Calculated properties

orthorhombic Pb3O4(100) surface [Pbam], film thickness 17.0 Å
functional: DFT (LDA)
electron affinity χ: 5.23 eV

rhombohedral SrLa2RuO6 [R-3], F_O defect, substituted fraction x = 1/24
functional: N12-SX
remark: doubtful
calculated widest band gap in the vicinity of the Fermi level: 1.594 eV
calculated HOMO-LUMO gap: 1.594 eV

cubic Co2FeSi [Pm-3m]
functional: MS2
near-Fermi-level density of states (DOS, window half-width ≈ 0.4 eV): 0.480 states/eV per atom
spin polarization near the Fermi level: -34.25 %
largest atomic spin magnetic moment: 3.075 Bohr magnetons
experiment: Co2FeSi (L2_1 full Heusler, Fm-3m): ordered moment 2.6 μB (for Fe, 300 K, XMCD at L2)

tetragonal NiAl2O4 [I41/amd], Si_O defect, substituted fraction x = 1/16
functional: DFT-r2SCAN
remark: doubtful: the run may have ended in a false, metastable or unconverged electronic or spin state
energy of substitution: 6.60 eV

trigonal SnNi2Se3 [P-3m1]
functional: DFT-HSE06
volume per atom: 19.2 Å³ per atom

orthorhombic NiSi [Pmmn], Al_Si defect, doped with 25% aluminum
functional: DFT-r2SCAN
cell length a: 2.898 angstrom
lattice parameter b: 3.323 angstrom
unit-cell parameter c: 4.763 angstrom
doped-site bond distance d_avg, averaged over the 6 nearest neighbours: 2.401 angstrom
volume change per atom: 1.430 %

monoclinic CoS2Cl2(001) surface [C2/m], film thickness 7.0 Å
functional: DFT-r2SCAN
remark: doubtful: a missing or small moment may come from starting with too little spin, or none
surface energy per unit area: 0.43 J/m²

monoclinic ordered Sn0.5Si0.125Ge0.375 [Pm], V_Sn⁰ defect (site 8 of 8), 32-atom supercell, referenced to the pure elements
functional: SCAN
remark: doubtful: it includes the strain energy of another functional's geometry
defect formation enthalpy ΔHf: 0.74 eV